Calculated properties

LaBiO4 (I41/a, No. 88), on the lattice of LaSbO4 by r2SCAN meta-GGA => lowest Γ-point phonon frequency excluding acoustic modes (imaginary reported as negative) 50.04 cm^-1, average electronic part of the relative permittivity 5.042, n_avg (long-wavelength limit, mean over directions) 2.245
NbTi5C6 (P-3m1, No. 164), +3% uniaxial strain along [0001], other dimensions held by r2SCAN+SOC => DOS near E_F (about ±0.4 eV) 0.210 states/eV per atom, E(ε) − E(0) 15.06 meV/atom, uniaxial tensile stress (negative in compression) 15.16 GPa
silicon carbide (I212121, No. 24), at 10 GPa by non-SCC DFTB (tight binding) => atomic volume 11.5 A^3/atom [experiment: SiC (R3m) at ambient pressure: volume = 10.33 Å³/atom (diffraction)]
sodium nitrate (R32, No. 155) by r2SCAN0 => atomic volume 12.4 A^3/atom [experiment: NaNO3 (R-3c): volume = 12.69 Å³/atom (diffraction)]
VMo2CrO6 (R3, No. 146) by HSE12s => atomic volume 9.5 A^3/atom
CuNiO2 (C2/m, No. 12), +1% biaxial strain in the (001) plane by r2SCAN+SOC (remark: doubtful) => largest on-site spin moment 1.534 Bohr magnetons, maximum on-site orbital magnetic moment (absolute value) 0.076 Bohr magnetons
LaTlS2 (R3m, No. 160) by vdW-DF2 => atomic volume 32.0 A^3/atom
IrNiCu (I4mm, No. 107), at 7.5 GPa by r2SCAN+SOC => calculated band-gap energy 0.00 eV
Hf6Nb2CrIn3 (Cmmm, No. 65) by r2SCAN meta-GGA => formation energy from the elements -0.12 eV per atom
SrTi2Pt2 (I4/mmm, No. 139) by PET-OMat-S (machine-learned potential) => K_0 97 GPa
Fe4Al3 (I4/mmm, No. 139), +3% uniaxial strain along [001] by PBEsol+DMFT => largest lasting magnetic moment of any d shell in the paramagnetic regime 1.523 Bohr magnetons, highest instantaneous on-site magnetic moment of the d electrons 2.197 Bohr magnetons, quasiparticle mass renormalisation 3.611
Li2O (Fm-3m), +3% uniaxial strain along [001] by r2SCAN+D4 => E(ε) − E(0) 4.723 meV/atom, uniaxial tensile stress (negative in compression) 6.345 GPa
Cd2HgSe3 (P3m1, No. 156) by vdW-DF3-opt1 => atomic volume 28.5 A^3/atom
Ga3Al2As4Sb (R3m, No. 160) by GFN1-xTB (tight binding) => polycrystalline shear modulus in the Voigt-Reuss-Hill approximation 24.11 GPa, Young's modulus (Voigt–Reuss–Hill average) 63.69 GPa, elastic stiffness c11 94.53 GPa, elastic stiffness c12 46.69 GPa, elastic stiffness c13 35.42 GPa, elastic stiffness c33 108.3 GPa
Hg2Zn3Se4Te (R3m), at 6 GPa by r2SCAN+D3(BJ) => atomic volume 23.9 A^3/atom
ScGa5N6 (P3m1, No. 156), on the lattice of ScAl5N6 by r2SCANh => calculated band-gap energy 3.69 eV